Calculated properties

Q: What does r2SCAN give for InIrHf2 [P4/mmm, No. 123]?
A: The Hf-site Vzz is 4.01 ×10²¹ V/m², the unsigned quadrupole coupling constant (QCC) of Hf is 327 MHz, the highest NQR transition frequency for Hf is 70.1 MHz, the Ir-site Vzz is -22.3 ×10²¹ V/m² and the asymmetry parameter of the electric field gradient at Ir is 0.00.

Task: estimate the r2SCAN+rVV10 result for UY3Tl3Se8 [R-3m, No. 166].
Answer: occupied U 5f band centre relative to the VBM -0.63 eV, Se 4p orbital occupancy per atom 4.6 and occupied Se 4p band centre relative to the VBM -2.43 eV

Q: What does r2SCAN+rVV10 give for Al2ZnTeSe3 [P1, No. 1]?
A: The rms vibrational amplitude of zinc along a single axis at T = 0 K is 0.049 Å, the rms vibrational amplitude of aluminum along a single axis at T = 0 K is 0.053 Å, the rms vibrational amplitude of tellurium along a single axis at T = 0 K is 0.039 Å and the rms vibrational amplitude of selenium along a single axis at T = 0 K is 0.044 Å.

Task: estimate the r2SCAN+rVV10 result for IrRhSr6 [C2/m, No. 12].
Answer: Ir-site Vzz 2.71 ×10²¹ V/m², asymmetry parameter of the electric field gradient at Ir 0.45, unsigned quadrupole coupling constant (QCC) of Ir 53.4 MHz and highest NQR transition frequency for Ir 27.6 MHz

Q: What does r2SCAN + spin-orbit coupling give for AlPd5Mn2 [Pbam, No. 55]?
A: The orbital magnetic moment of manganese with spins along c is 0.011 μ_B and the m_orb(Mn) for M ∥ a is 0.012 μ_B.

Q: What does r2SCAN give for Ca5Pt3 [P63/mcm]?
A: The Pt-site Vzz is -16.3 ×10²¹ V/m² and the asymmetry parameter of the electric field gradient at Pt is 0.15.

In the lab, BaCuSeF (P4/nmm) shows a band gap of 3.0 eV (P4/nmm, 298 K, bulk, undoped).
Task: estimate the G0W0 and the Wannier-Mott model, for the lowest exciton, which may be dark or indirect result for BaCuSeF [P4/nmm] (on the r2SCAN structure) (remark: with the binding by the Wannier–Mott model).
Answer: computed optical (excitonic) gap 2.75 eV

Experimentally, BaCu3InS4 (Ama2) has a band gap of 2.02 eV (UV-vis diffuse reflectance).
Q: What does GW (G0W0@r2SCAN) give for BaCu3InS4 [Ama2]?
A: The computed band gap is 1.98 eV.

Task: estimate the r2SCAN+rVV10 result for Nb3Si(100)/LaNi2(100) (remark: the work of separation missed its lab check).
Answer: contact potential 1.07 eV

Task: estimate the r2SCAN result for InAuZr2 [P4/mmm, No. 123].
Answer: unsigned quadrupole coupling constant (QCC) of Au 237 MHz and highest NQR transition frequency for Au 119 MHz

Q: What does HSE06 + spin-orbit coupling give for p-type transport in Ba(BrO3)2·H2O [C2/c, No. 15] (remark: The holes are so heavy that they may hop rather than move in bands, which the calculation assumes)?
A: The Seebeck coefficient at 600 K and a carrier concentration of 1e+18 cm⁻³ is 807 μV/K, the Seebeck coefficient at 600 K and a carrier concentration of 1e+19 cm⁻³ is 608 μV/K, the Seebeck coefficient at 600 K and a carrier concentration of 1e+20 cm⁻³ is 410 μV/K and the Seebeck coefficient at 600 K and a carrier concentration of 1e+21 cm⁻³ is 210 μV/K.

Q: What does r2SCAN give for AlPtGd [Pnma, No. 62]?
A: The Pt-site Vzz is 32.3 ×10²¹ V/m² and the asymmetry parameter of the electric field gradient at Pt is 0.36.